Calculated properties

HSEsol gives Ge3Si (P-4m2) (-3% biaxial strain in the (100) plane, other dimensions held) (remark: doubtful: the step to a band edge, which was taken from another method's bands, may not hold here) a theoretical minimum direct band gap of 0.699 eV.

PBEsol gives CaCdFe5Zn5 (P3m1) a volume per atom of 14.8 Å³ per atom.

MACE-MPA-0 (machine-learned potential) predicts that Au5Sn (R32) has a volume per atom of 19.0 Å³ per atom. Experiment gives it a volume of 17.88 Å³/atom (diffraction).

HSE06@PBE predicts that KLaSn2O6 (#38) ((010) in-plane biaxial strain of -2%) has a theoretical minimum direct band gap of 3.540 eV.